Task: estimate the HSE06 result for a 2D sheet of molybdenum sulfide MoS$_{2}$.
Answer: E$_{vac}$ − E$_{CBM}$ 4.19 eV

Task: estimate the PBE result for the (001) surface of monoclinic barium lanthanum zirconium oxide BaLa$_{2}$ZrO$_{6}$ in P2$_{1}$/c (9.0 Å slab).
Answer: ionisation energy 4.01 eV

Task: estimate the PET-OMat-S (machine-learned potential) result for the (110) surface of tetragonal ordered W$_{0.5}$Mo$_{0.5}$N in I4mm (8.0 Å slab).
Answer: specific surface energy 1.79 J m⁻²

Task: estimate the PET-MAD-S 1.6 (machine-learned potential) result for monoclinic ordered Sn$_{0.25}$Ge$_{0.5}$Si$_{1.25}$C in Pm.
Answer: G$_{H}$ 68.41 GPa, isotropic Young's modulus in the Voigt–Reuss–Hill (VRH) scheme 172.5 GPa, frequency of the highest optical mode at Γ in the computed cell 928.5 cm^-1, Poisson's ratio (Voigt–Reuss–Hill average) 0.261, polycrystalline longitudinal sound velocity 6.896 km/s and speed of sound (shear waves, polycrystal) 3.925 km/s

Task: estimate the PET-MAD-S 1.6 (machine-learned potential) result for tetragonal MgNa$_{4}$Te$_{2}$Cl$_{2}$ in I4/mmm.
Answer: average volume per atom 25.4 Å^3/atom

Task: estimate the PBE+D3(BJ) result for neutral F$_{\mathrm{i}}$ in orthorhombic niobium molybdenum sulfide NbMoS$_{4}$ in Pmma (24 atoms per supercell).
Answer: DOS within ~0.4 eV of E$_{F}$ 0.528 states/eV per atom

Q: What does HSE06@PBE give for a thin film exposing the (110) face of lead tin telluride PbSnTe$_{2}$ (approximately 10 Å thick, {100} in cubic notation)?
A: The ionisation energy is 4.09 eV.

Task: estimate the GFN1-xTB (tight binding) result for neutral Nb$_{\mathrm{Mo}}$ (site 2 of 3) in trigonal Mo$_{3}$NbS$_{7}$Se in P3m1 (36 atoms per supercell) (remark: doubtful: it relaxed to a cell whose proportions differ from the given one's by over 8%).
Answer: DOS within ~0.4 eV of E$_{F}$ 0.405 states/eV per atom

Task: estimate the r²SCAN result for the (110) surface of zinc-blende GaAs in F-43m (10.2 Å film).
Answer: ionisation energy 5.17 eV
As measured, it has an ionisation energy of 5.56 eV ((110) face).

Q: What does PBEsol give for monoclinic ordered Sn$_{0.25}$Ge$_{0.75}$O$_{2}$ in C2?
A: The B$_{0}$ is 14 GPa.

Q: What does PBEsol give for the (010) surface of orthorhombic intermetallic Ta$_{2}$NbWMo$_{2}$ in Cmm2 (9.2 Å slab)?
A: The average nearest-neighbor distance is 2.711 Å, the geometric slab thickness excluding atomic radii is 6.902 Å and the shortest interatomic contact is 2.668 Å.

Task: estimate the RPBE result for YScAl2O6 in R32.
Answer: electron effective mass 3.47 m₀